rutile HfO2 was studied in r2SCAN, where its calculated band gap equals 4.6 eV. Measurements on HfO2 (monoclinic, P21/c) find a band gap of 5.8 eV.
SnBi (space group P63/mmc) was studied in WC, where its density of states within about 0.2 eV of the Fermi level equals 0.542 states/eV per atom.
Within PBEsol, NbAs (space group I41md, no. 109) (biaxial ε_∥ = +1.5%, (100) plane) is found to have a volume of 17 Å³ per atom. In the lab, unstrained NbAs (I41md) shows a volume of 17.39 Å³/atom (diffraction).
Sn (space group P63/mmc, no. 194) was studied in SevenNet-0 (machine-learned potential) (remark: without LO-TO splitting), where its highest zone-center phonon equals 156 cm⁻¹. In the lab, Sn (beta-Sn, body-centred tetragonal, I41/amd) shows a highest zone-centre phonon of 125.1 cm⁻¹ (300 K, Raman scattering).
Within PET-OMAD-S (machine-learned potential), cubic perovskite LaAlO3 (external pressure of 2 GPa) is found to have a volume of 11 Å³ per atom. Measurements on LaAlO3 (Pm-3m) at ambient pressure find a volume of 11.08 Å³/atom (diffraction).
B2 TiAu (space group Pm-3m, no. 221) was studied in PBEsol, where its magnetic moment equals 0.4 μB per atom.
MnPdPt3Ni3 (space group P4mm, no. 99) was studied in r2SCAN (remark: doubtful: it includes the strain energy of another functional's geometry), where its formation energy equals -0.2 eV per atom.
Within r2SCAN, BaSrZr2O6 (space group Fm-3m, no. 225) is found to have a calculated smallest direct gap of 3.814 eV.
Within HSE06@PBE, CdZnC4N4S4 (space group I-4, no. 82) (biaxial ε_∥ = +2.4%, (001) plane) is found to have a calculated band gap of 4.7 eV.
W (space group Fm-3m) was studied in PBE, where its density equals 18.60 g/cm³, its mean distance to the nearest neighbour equals 2.853 Å, its lattice constant a equals 4.034 Å and its mean distance from the W site to its 12 nearest neighbours equals 2.853 Å. Experimentally, W (bcc, Im-3m) has a density of 19.3 g/cm³ (wire). Experimentally, W (cubic close packed, Fm-3m) has a = 4.17 Å (film, evaporated on to cold surface).
Within r2SCAN, VSnSe2S2 (space group P3m1) is found to have a magnetic moment of 0.2 μB per atom.
Within MACE-MPA-0 (machine-learned potential), MnFe2Ni9 (space group P4/mmm) is found to have a formation energy of -0.1 eV per atom.
1T-HfS2 (space group P-3m1) (+3% biaxial strain in the (0001) plane) was studied in r2SCAN (remark: doubtful), where its electron effective mass equals 0.76 electron masses.
Within PBEsol, KLiTe (space group P4/nmm, no. 129) (biaxially strained by +2% in the (001) plane, cell otherwise fixed) is found to have an energy relative to the unstrained cell of 3.680 meV/atom and a mean in-plane stress, positive in tension of 0.940 GPa.
Within PET-MAD-S 1.6 (machine-learned potential), ThCu2Ge2 (space group P4/nmm) (remark: without LO-TO splitting) is found to have a highest zone-center phonon of 253 cm⁻¹.
Within GFN1-xTB (tight binding), ordered Sn0.5Ge0.5 (space group P63mc, no. 186) is found to have a bulk modulus of 65 GPa.